First-principles data

monoclinic ThNi<sub>2</sub>In<sub>2</sub> (C2/m) by r²SCAN -> mass density 9.73 g/cm3, signed distance to the hull of all other phases (positive above) -24 meV atom⁻¹, atomization energy per atom 4.44 eV/atom, DOS at E<sub>F</sub> 0.50 per eV per atom
trigonal Rh<sub>7</sub>Pt<sub>2</sub> (P-31m) by r²SCAN -> incompressibility 281 GPa
triclinic Y<sub>4</sub>Zr<sub>3</sub>O<sub>12</sub> (P-1) by derived from r2SCAN and from diffusion Monte Carlo on cohesion (with LDA's fixed nodes) -> DMC atomization energy per unit volume 0.567 eV/Å³
hexagonal KZnP (P6<sub>3</sub>/mmc) by AFQMC on the volume (with the RPA's size correction) -> auxiliary-field QMC bulk modulus B 34.4 GPa, V<sub>0</sub> (AFQMC) 24.04 Å³ per atom, AFQMC volume correction -0.5 %; vs experiment: volume = 24.48 Å³/atom (diffraction)
orthorhombic Ba<sub>2</sub>SrIr (Immm) by r²SCAN -> net magnetic moment μ 0.00 μB per atom
tetragonal Fe<sub>3</sub>Ni<sub>12</sub>Ge (P4/mmm) by r²SCAN -> rigidity modulus 103 GPa, modulus of elasticity 265 GPa
triclinic potassium dimolybdate (P-1) by r2SCAN+U -> net magnetic moment μ 0.00 μB per atom
fluoborite (Mg<sub>3</sub>(BO<sub>3</sub>)F<sub>3</sub>) by r²SCAN -> incompressibility 117 GPa
Zn2Sn2As3P (C2) by r2SCAN+rVV10 -> formation energy per atom -0.25 eV/atom
hexagonal Sc<sub>4</sub>GeN<sub>3</sub> (P6<sub>3</sub>/mmc) by r2SCAN+rVV10 -> formation energy per atom -1.90 eV/atom
monoclinic CoNi<sub>3</sub>Si<sub>4</sub> (P2<sub>1</sub>/m) by r²SCAN -> volume 11.8 Å³ per atom
triclinic Ba<sub>2</sub>WO<sub>5</sub> (P1) by HSE06 -> calculated minimum direct band gap 4.55 eV, mass density 5.70 g/cm3, signed distance to the hull of all other phases (positive above) 84 meV atom⁻¹; vs experiment: Ba2WO5 (Pnma): band gap = 3.9 eV (powder, UV-vis diffuse reflectance)
hexagonal AlNb<sub>3</sub>O<sub>9</sub> (P-6c2) by GW (G0W0 from HSE06) -> calculated band-gap energy 7.03 eV
orthorhombic LiScSiO<sub>4</sub> (Pnma) by r²SCAN -> mass density 3.20 g/cm3, signed distance to the hull of all other phases (positive above) -14 meV atom⁻¹, atomization energy per atom 6.32 eV/atom
tetragonal Tl<sub>2</sub>HgSnS<sub>4</sub> (I-42m) by HSE06 -> calculated minimum direct band gap 1.60 eV, bandgap calculated with spin–orbit coupling (SOC) 1.38 eV
tetragonal MgNi<sub>2</sub>Si<sub>2</sub> (I4/mmm) by r²SCAN -> formation energy per atom -0.40 eV/atom
orthorhombic V<sub>3</sub>Mn<sub>4</sub>Al (Pmmm) by PBEsol+DMFT at 600 K with a fixed double counting -> minimum of the magnetic-ion character at the VBM and at the CBM (DMFT, 0 if gapless or if the gap is set by a wide band) 0.00 %
cubic Ti<sub>6</sub>Co<sub>7</sub>Al<sub>17</sub> (Fm-3m) by r²SCAN -> mass density 4.72 g/cm3, signed distance to the hull of all other phases (positive above) -17 meV atom⁻¹, atomization energy per atom 4.60 eV/atom, DOS at E<sub>F</sub> 0.53 per eV per atom
Fe2Ni9Cu (P4/mmm) by r2SCAN with spin-orbit coupling in second variation -> μ<sub>orb</sub> of the most magnetic atom (r2SCAN) 0.043 Bohr magnetons
elpasolite (dipotassium sodium hexafluoroaluminate) by r²SCAN -> mass density 3.04 g/cm3, signed distance to the hull of all other phases (positive above) -47 meV atom⁻¹, atomization energy per atom 4.64 eV/atom; vs experiment: density = 2.99 g/cm³ (elpasolite, measured specific gravity)
hexagonal ZrNiGa (P-62c) by r²SCAN -> net magnetic moment μ 0.00 μB per atom
SnV2O6 (P-31m) by r²SCAN -> mass density 5.62 g/cm3, signed distance to the hull of all other phases (positive above) 52 meV atom⁻¹, atomization energy per atom 5.62 eV/atom, DOS at E<sub>F</sub> 0.05 per eV per atom
monoclinic Ni<sub>2</sub>MnTe<sub>3</sub> (P2<sub>1</sub>/m) by r²SCAN -> volume 23.4 Å³ per atom
orthorhombic Mn<sub>2</sub>Fe<sub>3</sub>Ga<sub>3</sub> (Pmmm) by PBEsol+DMFT at 600 K with a fixed double counting -> minimum of the magnetic-ion character at the VBM and at the CBM (DMFT, 0 if gapless or if the gap is set by a wide band) 0.00 %, DMFT lasting moment m averaged over the Mn sites 2.81 Bohr magnetons